Compound & Symmetry & Case & Method & Mean atomic volume [Å³ per atom] & expt. \\
\hline
CuGaAl & F-43m, No. 216 & - & mBEEF & 15.6 & - \\
wurtzite cadmium selenide & P63mc, No. 186 & ε_[11-20] = -0.75%, uniaxial & GGA-PBEsol & 28.1 & unstrained CdSe (P63mc): volume = 28.05 Å³/atom (diffraction) \\
ZrOs & R-3m & - & PET-OMAD-S (machine-learned potential) & 17.1 & ZrOs (Pm-3m): volume = 17.37 Å³/atom (diffraction) \\
Sn2PbSi & C2/m, No. 12 & - & LDA & 30.0 & - \\
LiAuAt2 & P3m1 & - & GGA-PBEsol & 35.2 & - \\
β-aluminum titanate & - & - & SevenNet-l3i5 (machine-learned potential) & 10.5 & - \\
rutile SnO2 & P42/mnm & -1.2% biaxial strain in the (100) plane & GGA-PBEsol & 12.1 & unstrained SnO2 (P42/mnm): volume = 11.92 Å³/atom (diffraction) \\
RhNiCuGa & F-43m, No. 216 & - & PET-OMat-S (machine-learned potential) & 12.6 & - \\